Calculated properties

formula  symmetry  case  method  result  experiment
orthorhombic CoAg$_{2}$Cu  Ama2  -1% uniaxial deformation along [010]  DFT-PBE  magnetization M 0.37 μ_B/atom  -
cubic MgO  Fm$\bar{3}$m  (111) in-plane biaxial strain of -1.5%  DFT-r2SCAN  lowest ω$_{opt}$(Γ) (< 0 if imaginary) 421.7 cm⁻¹; mean high-frequency relative permittivity 2.976; mean long-wavelength refractive index 1.725; extraordinary minus ordinary refractive index 0.009  unstrained MgO (Fm-3m): refractive index = 1.732 (powder, at 589 nm, grain immersion); unstrained MgO (NaCl type, Fm-3m): electronic permittivity = 2.95 (infrared reflectivity oscillator fit)